crystal & space group & system & method & volume [Å3/atom] & experiment \\
\hline
rock salt TaC & - & under an applied pressure of 2 GPa & PBEsol & 11 & TaC (Fm-3m) at ambient pressure: volume 11.04 Å³/atom (diffraction) \\
graphite (C) & P63/mmc & at 8 GPa & GFN1-xTB (tight binding) & 7 & C (P63/mmc) at ambient pressure: volume 8.82 Å³/atom (diffraction) \\